Compound, Space group, System, Method, Remark, Calculated band gap [eV], expt.
rhombohedral AlBSb2, No. 160, -, r²SCAN+D3(BJ), -, 0.00, -
HfZr4CN4, R3m, -3% biaxial strain in the (0001) plane, DFT (PBE), -, 0.00, -
Ga2PSb, P3m1, on the lattice of Ga2AsSb, DFT (PBE), -, 0.00, -
rhombohedral ordered LiCl0.5Br0.5, No. 166, +1.5% shear strain between [1-100] and [0001], HSE06@PBE, -, 6.10, -
orthorhombic TaVNbCN2, No. 38, +3% biaxial strain in the (010) plane, DFT-LDA, -, 0.00, -
cubic potassium fluoride, No. 225, at 12 GPa, DFT (PBE), -, 7.33, "KF (rocksalt, Fm-3m) at ambient pressure: band gap 10.7 eV"
rock-salt NaF, Fm-3m, +1.5% biaxial strain in the (111) plane, GW (G₀W₀@PBE), -, 10.45, unstrained NaF (Fm-3m): band gap 11.9 eV
orthorhombic ordered Si0.5Sn0.5, No. 69, -1.2% biaxial strain in the (010) plane, HSE06 hybrid DFT, -, 0.00, -
trigonal ordered In0.5Al0.5Sb, No. 156, -, GW (G₀W₀@PBE), -, 0.73, -
rhombohedral Sn3MgO4, No. 160, -, DFT-LDA, -, 0.87, -
rhombohedral ordered Rb2S0.5Te0.5, No. 166, -, HSE06 hybrid DFT, -, 2.58, -
monoclinic ordered Sn0.125Ge0.875, No. 8, +2% biaxial strain in the (001) plane, DFT (PBEsol), -, 0.00, "Sn0.125Ge0.875 (alloy, Fd-3m): band gap 0.46 eV (film, 295 K, photoluminescence peak)"
rhombohedral bismuth ferrite, No. 161, -, LAK, not the ground state, 1.27, -
calcite calcium carbonate, -, -, PBEsol+D3, -, 5.03, -
cubic cesium magnesium fluoride, No. 221, +3% uniaxial strain along [111], HSEsol, -, 8.75, -
CuGaSSe, P3m1, "+1.5% uniaxial strain along [0001], other dimensions held", DFT (PBEsol), -, 0.00, "unstrained CuGaSSe (I-42d): optical gap 1.92 eV (temperature not clearly stated, probably 77 K, absorption)"
monoclinic ordered Hf0.5Zr0.5O2, No. 15, -, DFT-LDA, -, 4.14, -
monoclinic indium monoselenide, No. 12, at 1.5 GPa, LAK, -, 0.78, InSe (γ (InSe-I)) at ambient pressure: band gap 1.27 eV (298 K)
Zn3In, I4/mmm, -, DFT (PBE), -, 0.00, -
orthorhombic TiCuAl4, No. 38, -0.5% biaxial strain in the (001) plane, DFT-LDA, -, 0.00, -
ferroelectric lithium niobate, -, -1.5% biaxial strain in the (0001) plane, HSE06 hybrid DFT, -, 4.88, "unstrained LiNbO3 (trigonal, R3c): band gap 4.2 eV (single crystal)"
monoclinic In3Ga3As5Sb, No. 6, +2.25% shear strain between [001] and [010], HSE06 hybrid DFT, doubtful: the gap is so narrow that the bands may be crossed or inverted, 0.11, -
cubic Ag3CdNiSe4, No. 215, spins alternating (110) planes, RPBE, -, 0.00, -
WZ indium phosphide, -, -2% biaxial strain in the (11-20) plane, HSE06@PBE, -, 1.52, "InP (P63mc): band gap 1.42 eV (nanostructure, 300 K, photoluminescence)"